Calculations on intermetallic Mo₂RhNi₅ (space group #38) with HSE yield a calculated band-gap energy of 0.0 eV.
With vdW-DF2, we obtain for Ga₅Al₂P₃Sb₄ (space group #160) ((0001) plane strained biaxially by +1%) a calculated band-gap energy of 0.0 eV.
With LDA, we obtain for Pb2MgZnTe4 (space group Pmmm) a calculated band-gap energy of 0.0 eV.
With GGA-PBEsol, we obtain for 2H-elemental silicon ((112̄0) plane strained biaxially by -3.6%) a calculated band-gap energy of 0.0 eV. As measured, unstrained Si (4-layer polytype, P63/mmc) has a band gap of 1.2 eV (optical transmission).